Crystal & Space group & System & Method & Remark & Result & observed \\
\hline
rhombohedral perovskite lanthanum aluminate & - & - & HSE06 & - & calculated energy band gap 5.26 eV & band gap 5.6 eV (single crystal, optical measurement) \\
RbLi2Bi & R-3m & - & sX-LDA & - & calculated direct gap E_g,dir 0.303 eV & - \\
rhombohedral ScSbCo2O6 & R3 & - & PBEsol & not the ground state & V/N 10.9 A^3/atom & - \\
YCuMnGe2 & I-4m2 & - & HSE06 & - & bulk modulus 88 GPa & - \\
LaMo2Sn2C & P4/mmm & - & r2SCAN & - & formation enthalpy -0.23 eV per atom & - \\
hexagonal SrAgBi & P63/mmc & - & r2SCAN & - & volumetric mass density 7.403 g cm⁻³; ⟨d_NN⟩ 3.078 angstrom; a-axis length 4.902 angstrom; lattice parameter c 8.719 angstrom; mean distance between the silver site and the 3 closest atoms 2.830 angstrom & a = 4.876, c = 8.48 Å (BeZrSi type) \\
rhombohedral CsSbSe2 & R3m & - & LDA & - & calculated energy band gap 0.42 eV & - \\
orthorhombic Rb2NaAgTiS4 & C222 & in the Rb2NaAgTiSe4 lattice & HSE06 & - & calculated direct gap E_g,dir 2.941 eV & - \\
SbGaTe3 & P21/m & - & HSE06+D3(BJ) & - & V/N 30.3 A^3/atom & - \\
hexagonal NbCo5 & P-62m & - & r2SCAN & doubtful & elastic constant C44 70.55 GPa; Poisson's ratio (Hill) 0.345; polycrystalline longitudinal elastic wave velocity v_l 5.685 km s⁻¹; polycrystalline transverse sound velocity 2.765 km s⁻¹; θ_D^el 407.7 K & - \\
rhombohedral PtSe & R3m & - & TM & - & V/N 18.9 A^3/atom & - \\
CaCu2SiS4 & I-42m & on the lattice of SrCu2SiS4 & r2SCAN & - & lowest zone-center optical phonon frequency (negative if imaginary) 55.60 cm⁻¹; ε_∞ (isotropic average) 6.354; polarization-averaged long-wavelength refractive index 2.521 & - \\
HfMo2Si6 & C222 & - & HSE06 & - & formation enthalpy -0.47 eV per atom & - \\
rhombohedral KLa2FeO6 & R-3 & - & PBEsol & - & lowest zone-center optical phonon frequency (negative if imaginary) 125.5 cm⁻¹ & - \\
rhombohedral MgIn2HfO6 & R3 & under uniaxial strain of -4.5% in the [11-20] direction, other dimensions fixed & EV93 & - & calculated direct gap E_g,dir 3.337 eV & - \\
L21 TaCo2Ga & - & under biaxial strain of -1.2% in the (001) plane & PET-OMat-S (machine-learned potential) & - & elastic strain energy 2.459 meV per atom; mean in-plane stress (negative in compression) -2.059 GPa & - \\